{"formula": "cubic ordered InSb0.25As0.75", "sg": "P-43m", "xc": "DFT-PBEsol", "polycrystalline shear modulus in the Voigt-Reuss-Hill approximation [GPa]": 24.09, "Hill-averaged Young's modulus [GPa]": 62.56, "elastic constant C11 [GPa]": 73.00, "elastic constant C12 [GPa]": 41.19, "elastic constant C44 [GPa]": 31.81, "ν_VRH": 0.299}
{"formula": "hexagonal B2NP", "sg": "P-6m2", "xc": "GFN1-xTB (tight binding)", "remark": "doubtful: it relaxed to a cell whose proportions differ from the given one's by over 8%", "polycrystalline shear modulus in the Voigt-Reuss-Hill approximation [GPa]": 18.13, "Hill-averaged Young's modulus [GPa]": 51.49, "elastic constant C11 [GPa]": 402.7, "elastic constant C12 [GPa]": 392.1, "elastic constant C13 [GPa]": 12.01, "elastic constant C33 [GPa]": 30.65}
{"formula": "cubic ordered Si0.5Sn0.5", "sg": "F-43m", "xc": "DFT (LDA)", "polycrystalline shear modulus in the Voigt-Reuss-Hill approximation [GPa]": 40.01, "Hill-averaged Young's modulus [GPa]": 99.39, "ν_VRH": 0.242, "hardness (Vickers, empirical estimate) [GPa]": 6.042, "v_L (polycrystal) [km/s]": 5.074}
{"formula": "α-quartz silicon(IV) oxide", "sg": "P3121", "xc": "SevenNet-0 (machine-learned potential)", "polycrystalline shear modulus in the Voigt-Reuss-Hill approximation [GPa]": 43.34, "Hill-averaged Young's modulus [GPa]": 91.70, "energy per atom referenced to the P3221 structure [meV atom⁻¹]": 0.00, "ν_VRH": 0.058, "v_L (polycrystal) [km/s]": 6.094, "v_t (polycrystal) [km/s]": 4.175, "experiment": "shear modulus 44.3 GPa (295 K, Voigt-Reuss-Hill average of measured elastic constants), Young's modulus 76 GPa (quartz, single crystal, whisker, along whisker axis), Poisson's ratio 0.082 (trigonal, polycrystal, 293 K), longitudinal speed of sound 5900 m/s (quartz), transverse speed of sound 4.09 km/s (295 K, Voigt-Reuss-Hill average of measured elastic constants)"}
{"formula": "trigonal GaAlPSb", "sg": "P3m1", "xc": "DFT (r2SCAN)", "polycrystalline shear modulus in the Voigt-Reuss-Hill approximation [GPa]": 41.76, "Hill-averaged Young's modulus [GPa]": 104.2, "elastic constant C11 [GPa]": 131.1, "elastic constant C12 [GPa]": 44.09, "elastic constant C13 [GPa]": 28.44}
{"formula": "trigonal Ge3C", "sg": "P3m1", "xc": "GFN1-xTB (tight binding)", "polycrystalline shear modulus in the Voigt-Reuss-Hill approximation [GPa]": 31.41, "Hill-averaged Young's modulus [GPa]": 84.85, "elastic constant C11 [GPa]": 128.8, "elastic constant C12 [GPa]": 82.63, "elastic constant C13 [GPa]": 57.29, "elastic constant C33 [GPa]": 208.6}
{"formula": "CdI2-type MgI2", "sg": "P-3m1", "xc": "r2SCAN+D3(BJ)", "polycrystalline shear modulus in the Voigt-Reuss-Hill approximation [GPa]": 10.51, "Hill-averaged Young's modulus [GPa]": 26.13, "elastic constant C11 [GPa]": 50.08, "elastic constant C12 [GPa]": 13.64, "elastic constant C13 [GPa]": 5.27}
{"formula": "orthorhombic Ba2Sn3", "sg": "Immm", "xc": "MACE-MPA-0 (machine-learned potential)", "polycrystalline shear modulus in the Voigt-Reuss-Hill approximation [GPa]": 13.10, "Hill-averaged Young's modulus [GPa]": 34.23, "ν_VRH": 0.306, "v_L (polycrystal) [km/s]": 2.844, "v_t (polycrystal) [km/s]": 1.503, "Debye temperature Θ_D from the average sound velocity [K]": 151.3}
{"formula": "orthorhombic MnVO4", "sg": "Cmmm", "xc": "MACE-MPA-0 (machine-learned potential)", "polycrystalline shear modulus in the Voigt-Reuss-Hill approximation [GPa]": 71.71, "Hill-averaged Young's modulus [GPa]": 183.7, "ν_VRH": 0.281, "v_L (polycrystal) [km/s]": 7.363, "v_t (polycrystal) [km/s]": 4.065, "Debye temperature Θ_D from the average sound velocity [K]": 609.5}
{"formula": "monoclinic Ti3CN2", "sg": "C2/c", "xc": "PET-OMAD-S (machine-learned potential)", "polycrystalline shear modulus in the Voigt-Reuss-Hill approximation [GPa]": 184.6, "Hill-averaged Young's modulus [GPa]": 451.7, "ν_VRH": 0.224, "v_L (polycrystal) [km/s]": 9.825, "v_t (polycrystal) [km/s]": 5.863, "Debye temperature Θ_D from the average sound velocity [K]": 913.4}
{"formula": "orthorhombic Ba2SrTi3O9", "sg": "Amm2", "xc": "rigid-ion Morse (force field)", "remark": "doubtful", "polycrystalline shear modulus in the Voigt-Reuss-Hill approximation [GPa]": 89.34, "Hill-averaged Young's modulus [GPa]": 226.9, "ν_VRH": 0.270, "v_L (polycrystal) [km/s]": 7.040, "v_t (polycrystal) [km/s]": 3.952, "Debye temperature Θ_D from the average sound velocity [K]": 563.0}
{"formula": "orthorhombic HfZr2N3", "sg": "Cmmm", "xc": "PET-OMat-S (machine-learned potential)", "polycrystalline shear modulus in the Voigt-Reuss-Hill approximation [GPa]": 131.7, "Hill-averaged Young's modulus [GPa]": 334.9, "highest zone-center phonon frequency of the computed cell [1/cm]": 486.5, "relative energy vs. Cmcm ordering [meV atom⁻¹]": 2.154, "ν_VRH": 0.271, "v_L (polycrystal) [km/s]": 6.712}
{"formula": "tetragonal LiBeP", "sg": "P4/nmm", "case": "in the LiBeAs lattice", "xc": "DFT-PBE", "polycrystalline shear modulus in the Voigt-Reuss-Hill approximation [GPa]": 28.77, "Hill-averaged Young's modulus [GPa]": 69.47, "elastic constant C11 [GPa]": 122.0, "elastic constant C12 [GPa]": 0.83, "elastic constant C13 [GPa]": 11.98}
{"formula": "hexagonal Nb4ZnPbC2", "sg": "P-6m2", "xc": "MACE-MPA-0 (machine-learned potential)", "polycrystalline shear modulus in the Voigt-Reuss-Hill approximation [GPa]": 58.54, "Hill-averaged Young's modulus [GPa]": 153.9, "elastic constant C11 [GPa]": 242.3, "elastic constant C12 [GPa]": 108.8, "elastic constant C13 [GPa]": 91.27, "elastic constant C33 [GPa]": 188.1}
{"formula": "tetragonal PbMgSSe", "sg": "P4/mmm", "xc": "DFT-PBEsol", "polycrystalline shear modulus in the Voigt-Reuss-Hill approximation [GPa]": 34.60, "Hill-averaged Young's modulus [GPa]": 87.08, "elastic constant C11 [GPa]": 101.5, "elastic constant C12 [GPa]": 56.13, "elastic constant C13 [GPa]": 19.46, "elastic constant C33 [GPa]": 147.6}
{"formula": "HgMg3S2Te2", "sg": "P3m1", "xc": "PET-OMat-S (machine-learned potential)", "polycrystalline shear modulus in the Voigt-Reuss-Hill approximation [GPa]": 14.14, "Hill-averaged Young's modulus [GPa]": 37.96, "elastic constant C11 [GPa]": 61.39, "elastic constant C12 [GPa]": 32.98, "elastic constant C13 [GPa]": 27.60, "elastic constant C33 [GPa]": 61.91}